DFT results

formula, symmetry, experiment, method, volume [Å³ per atom]
Mg3Ge2O5(OH)4, P31m, -, r²SCAN+rVV10, 10
HfZn2Si, P4/mmm, -, r2SCAN meta-GGA, 15
Tb3FeB7, Cmcm, -, r2SCAN meta-GGA, 11
LiTl2CuCl4, Fddd, -, r²SCAN+rVV10, 24
SrZnSnSe4, Ama2, -, r²SCAN+rVV10, 28
CaUBr6, C2/c, -, r²SCAN+rVV10, 35
MgMnO(PO4), Cc, -, r²SCAN+U, 11
Sc3Ni11Ge4, P6_3/mmc, -, r2SCAN meta-GGA, 13
Cs2ZnMnF6, Fm-3m, -, r²SCAN+U, 16
SrRhZnSn2, P4/nmm, -, r2SCAN meta-GGA, 23
SrMg11Cu, C2/m, -, r2SCAN meta-GGA, 23
monohydrocalcite (CaCO3·H2O), -, volume = 10.14 Å³/atom (diffraction), r²SCAN+rVV10, 10
Mg2PdSn, P4/mmm, -, r2SCAN meta-GGA, 19
Y6Ru5Pt, Immm, -, r2SCAN meta-GGA, 20
Rb2Li2PbO4, C2/m, -, r2SCAN meta-GGA, 14
BaZn2AlSi, Imm2, -, r2SCAN meta-GGA, 21
ZrIr4Sn6, I-42m, -, r2SCAN meta-GGA, 21
LiPdGa2, Fm-3m, volume = 13.87 Å³/atom (diffraction), r2SCAN meta-GGA, 14
Ra2CmMoO6, I4/mmm, -, r²SCAN+U, 16
Y5Co4Si10, P4/mbm, -, r2SCAN meta-GGA, 16
Mn2Co2RhIrAl2, P-4m2, -, r2SCAN meta-GGA, 13
Ba3Sr3Sb2As4, P-62m, -, r²SCAN+rVV10, 35
Hf2Mn3Co, R-3m, -, r2SCAN meta-GGA, 15
Hf6RuIn2, P-62m, -, r2SCAN meta-GGA, 21
PtTi6N4, Cmcm, -, r2SCAN meta-GGA, 11
CsLiPuCl4, P2_1/m, -, r²SCAN+rVV10, 26
C26H29NO6, P1, -, r²SCAN+rVV10, 8
Y2Mo4Si3C3, C2/c, -, r2SCAN meta-GGA, 14
Lu11Y5O24, P1, -, r2SCAN meta-GGA, 14
RbTlPaCl6, P-31c, -, r²SCAN+rVV10, 35
Rh5Ir4Zn, P4/mmm, -, r2SCAN meta-GGA, 14
Tl2TiBr6, P21/c, -, r²SCAN+rVV10, 30